DFT results

Task: estimate the DFT-PBEsol result for La2TiRuO6 (P4/mmm) (at 2 GPa).
Answer: volume 11.9 Å³ per atom

Task: estimate the PET-MAD-S 1.6 (machine-learned potential) result for In2S2Te (I4/mmm, No. 139).
Answer: volume 24.2 Å³ per atom

Task: estimate the DFT-PBE result for LuLaF6 (P2/m, No. 10) (+0.8% [010] uniaxial strain).
Answer: volume 16.0 Å³ per atom

Task: estimate the DFT-PBE result for Ga2InAlSb4 (P-4m2, No. 115).
Answer: volume 31.7 Å³ per atom

Task: estimate the rVV10 result for 2H-molybdenum ditelluride (P63/mmc, No. 194).
Answer: volume 26.8 Å³ per atom
In experiments on it, the volume is 24.96 Å³/atom (diffraction).

Task: estimate the DFT-PBE result for BiGaNi3 (P-6m2, No. 187).
Answer: volume 15.7 Å³ per atom

Task: estimate the rigid-ion Morse (force field) result for Ti2SrCaO6 (P4/mmm, No. 123).
Answer: volume 11.7 Å³ per atom

Q: What does DFT-PBE give for ScTaO4 (scandium tantalate) (P-4m2, No. 115)?
A: The volume is 10.8 Å³ per atom.

Task: estimate the optB88-vdW result for CaMgBiF (P4/nmm).
Answer: volume 22.5 Å³ per atom

Task: estimate the PET-OMAD-S (machine-learned potential) result for mullite-type Al4Bi2O9 (+2% [010] uniaxial strain).
Answer: volume 12.0 Å³ per atom
As measured, unstrained Al4Bi2O9 (Pbam) has a volume of 11.91 Å³/atom (diffraction).

Task: estimate the PET-MAD-S 1.6 (machine-learned potential) result for In3NPAs (P3m1).
Answer: volume 22.9 Å³ per atom

Q: What does PET-OMAD-S (machine-learned potential) give for ordered Zr0.25Ti0.75Si (Pm, No. 6)?
A: The volume is 15.3 Å³ per atom.